DFT results

At the WC level, ScHfSi [P63/mmc, No. 194] shows a mean atomic volume of 18 Å³/atom.

In experiments on NbN (P63/mmc), the volume is 10.55 Å³/atom (diffraction). According to PET-OMAD-S (machine-learned potential), δ′-NbN has a mean atomic volume of 10 Å³/atom.

At the GFN1-xTB (tight binding) level, V6CN5 [P2/m, No. 10] shows a mean atomic volume of 8 Å³/atom.

According to PBEsol, Hg4Zn4S5Se3 [Cm, No. 8] (uniaxial strain ε = +2% along [100]) has a mean atomic volume of 24 Å³/atom.

According to PBEsol, PdNi3 [Cmmm, No. 65] (under biaxial strain of -3.6% in the (100) plane) has a mean atomic volume of 11 Å³/atom.

At the rev-vdW-DF2 level, Ba2ZrTiS6 [P-3m1, No. 164] (under biaxial strain of -3.6% in the (11-20) plane) shows a mean atomic volume of 23 Å³/atom.

At the PBE level, SnBi2Te4 [I-4m2, No. 119] (uniaxial strain ε = -0.5% along [001]) shows a mean atomic volume of 36 Å³/atom.

According to PBE, In2AlGaMg2O8 [Pm, No. 6] (uniaxial strain ε = +1% along [001]) has a mean atomic volume of 12 Å³/atom.